Simulation summary

| Crystal | Space group | Case | Method | Remark | Result | lab value |
|---|---|---|---|---|---|---|
| Rb2PdCl3I | Amm2 | - | DFT-PBEsol | - | volume 33.7 Å³/atom | - |
| Zr2MoSi6 | C222 | neutral Mo-on-Si antisite (next to 1 Mo, 5 Si and 4 Zr), 36-atom cell | DFT-PBEsol | - | density of states within about 0.4 eV of the Fermi level 0.372 states/eV per atom | - |
| cubic LaOH | F-43m | neutral Li interstitial (Li(i)), calculated in a cell of 24 atoms | DFT-r2SCAN | doubtful | net spin moment of the cell 1 μB | - |
| triclinic Ga6InP7 | P1 | Ga-site Ge (GeGa) (site 2 of 3), sublattice concentration 1/12 | DFT-PBEsol | - | calculated widest gap near the Fermi level 1.038 eV; calculated gap between filled and empty levels 0.000 eV | - |
| orthorhombic GeS | Cmcm | - | r2SCAN+D3(BJ) | - | volume 24.0 Å³/atom | GeS (Pnma): volume 20.54 Å³/atom (diffraction) |
| CsPbI2Cl | Pmn21 | - | DFT-r2SCAN | - | formation energy -1.48 eV/atom | - |
| trigonal TaHf2C2N(11-20) surface | P3m1 | 8.0 Å thick layer | HSE12s | - | calculated band gap 0.00 eV | - |
| tetragonal InPd6Mn | P4/mmm | - | DFT-HSE06 | - | density of states within about 0.4 eV of the Fermi level 0.515 states/eV per atom; spin polarisation near the Fermi level -29.75 %; largest spin moment on one atom 4.468 μB | - |